{"formula": "Zn4GeSe5", "sg": "I4", "xc": "PET-OMAD-S (machine-learned potential)", "GH [GPa]": 29.94, "polycrystalline Young's modulus (Hill) [GPa]": 76.92, "C11 [GPa]": 129.5, "C12 [GPa]": 56.50, "C13 [GPa]": 30.47, "C33 [GPa]": 73.75}
{"formula": "PtSrH2", "sg": "R-3m", "xc": "SCAN+rVV10", "conduction-band effective mass [mₑ]": 0.33}
{"formula": "half-Heusler PdTiGe", "case": "+0.75% (110) biaxial strain", "xc": "revPBE0", "calculated minimum direct energy gap [eV]": 2.602, "E(ε) − E(0) [meV/atom]": 1.675, "⟨σ∥⟩ (tension positive) [GPa]": 1.850}
{"formula": "cubic lanthanum aluminum oxide", "sg": "Pm-3m", "xc": "GGA-PBEsol", "mean atomic volume [Å³ per atom]": 10.7, "lab value": "volume 11.11 Å³/atom (diffraction)"}